First-principles data

With PBEsol, we obtain for Cu3AgV4O12 [Im-3] a calculated energy gap of 0.00 eV.

With PBEsol, we obtain for Gd2B3C2(010) surface [Cmmm, no. 65] (film thickness 13.6 Å) a calculated energy gap of 0.00 eV.

Calculations on CaScCu2Ge2 [P-3m1] with HSE03 yield a calculated energy gap of 0.00 eV.

With HSE06, we obtain for V4Mo(0001) surface [R-3m, no. 166] (film thickness 17.4 Å) a calculated energy gap of 0.00 eV.

Calculations on fergusonite yttrium tantalate(110) surface [C2/c, no. 15] (film thickness 9.5 Å) with HSE06 yield a calculated energy gap of 5.19 eV. As measured, bulk YTaO4 (C2/c) has a band gap of 5.0 eV (transmittance).

With HSE06, we obtain for Ta2W3Mo2 [R-3m, no. 166] a calculated energy gap of 0.00 eV.

Calculations on the (11-20) surface of LuTeH [P-6m2] (7.7 Å film) with HSE06 yield a calculated energy gap of 2.17 eV.

Calculations on the (010) surface of CsHg2InSe4 [I222] (12.6 Å film) with PBEsol yield a calculated energy gap of 1.71 eV.

With HSE06, we obtain for a (101) film of Fe4CoSi (approximately 11 Å thick, indexed in the unit cell of the ordered structure) a calculated energy gap of 0.00 eV.

With r2SCAN, we obtain for Sc2Hf3N4(10-10) surface [P-3m1, no. 164] (film thickness 8.3 Å) a calculated energy gap of 0.00 eV.

Calculations on the (100) surface of Ag8Sn3 [C2/m] (4.5 Å film) with HSE06 yield a calculated energy gap of 0.00 eV.

Calculations on the (001) surface of EuVO4 [I41/a] (5.7 Å film) with r2SCAN yield a calculated energy gap of 0.27 eV.

Calculations on SrYAu2Zn2(11-20) surface [P-3m1, no. 164] (film thickness 9.1 Å) with HSEsol yield a calculated energy gap of 0.00 eV.

Calculations on the (110) surface of Pd4AgO8 [C2/m] (15.6 Å film) with HSE12s yield a calculated energy gap of 0.00 eV.

Calculations on Cs3PSe2S [Cm, no. 8] with PBEsol+D3(BJ) yield a calculated energy gap of 2.06 eV.

With N12, we obtain for yttrium orthoaluminate(110) surface [Pmc2_1, no. 26] (film thickness 11.8 Å) a calculated energy gap of 3.83 eV.

With HSE06, we obtain for the (100) surface of Mg3Hg2Se5 [I-4m2] (8.5 Å film) a calculated energy gap of 1.95 eV.

With r²SCAN-L, we obtain for PdNb2S2Se4 [C2/m] a calculated energy gap of 0.00 eV.

With r2SCAN, we obtain for MgYPd [P-62m] a calculated energy gap of 0.00 eV.

Calculations on Y4SiSe3(100) surface [I4/mmm, no. 139] (film thickness 11.4 Å) with r²SCAN+SOC yield a calculated energy gap of 0.00 eV.

Calculations on VRh3 [Pm-3m, no. 221] with HSE06 yield a calculated energy gap of 0.00 eV.

Calculations on the (11-20) surface of Ca2Au2PSb [P3m1] (4.4 Å film) with HSE12s yield a calculated energy gap of 1.00 eV.

Calculations on rock salt tin monoselenide(110) surface (film thickness 12.6 Å) with revTPSS yield a calculated energy gap of 0.43 eV. Measurements on bulk SnSe (B29, Pnma) find a band gap of 0.88 eV.

Calculations on ScRh2Si2 [I4/mmm, no. 139] with r2SCAN yield a calculated energy gap of 0.00 eV.